| formula | symmetry | case | measured | theory | remark | result |
|---|---|---|---|---|---|---|
| La2Pt3Pb2Bi2 | I-4m2, No. 119 | - | - | r²SCAN+rVV10 | - | ρ_calc 11.65 g/cm3; cohesion energy 5.01 eV atom⁻¹; electronic DOS g(E_F) 0.42 per eV per atom |
| Ta3FeC3 | P4/nmm, No. 129 | - | - | r2SCAN | - | total magnetic moment per atom 0.00 Bohr magnetons per atom |
| RbK2Cu3P2 | R-3m, No. 166 | - | - | HSEsol | - | calculated minimum direct band gap 2.01 eV; ρ_calc 3.70 g/cm3; formation energy with respect to competing phases -14 meV per atom |
| Tl2Cu2HfTe4 | C222 | - | - | r²SCAN+rVV10 | - | volume 29.0 A^3/atom |
| NiCrO3 | R3c | - | - | r²SCAN+U | - | ρ_calc 5.58 g/cm3; electronic DOS g(E_F) 0.195 per eV per atom |
| PtCuSi | Pnma | - | - | r2SCAN | - | volume 14.3 A^3/atom |
| TmMg3 | P63/mmc | no spin | - | r2SCAN | - | volume 24.5 A^3/atom |
| FeRhAs | Pnma, No. 62 | - | - | r2SCAN | - | maximum local magnetic moment 2.47 μ_B; magnetization 0.00 T; absolute spin polarisation at the Fermi level 0.0 %; energy gain of the FM state over the most stable alternative spin configuration -20.1 meV per magnetic atom |
| EuIrAl4Si2 | P4/mmm, No. 123 | - | volume 18.18 Å³/atom (295 K, diffraction) | PBE | - | volume 18.3 A^3/atom |
| NiInCl3 | P4/mbm, No. 127 | - | - | r²SCAN+U+rVV10 | - | maximum local magnetic moment 1.63 μ_B; magnetization 0.00 T; energy gain of the FM state over the most stable alternative spin configuration -132 meV per magnetic atom |
| SmCrO3 | Imma, No. 74 | - | - | PBE | 4f moments left out | maximum local magnetic moment 2.24 μ_B; magnetization 0.00 T; energy gain of the FM state over the most stable alternative spin configuration -77.4 meV per magnetic atom |
| BaZnS2 | P3121 | - | - | r2SCAN | - | total magnetic moment per atom 0.00 Bohr magnetons per atom |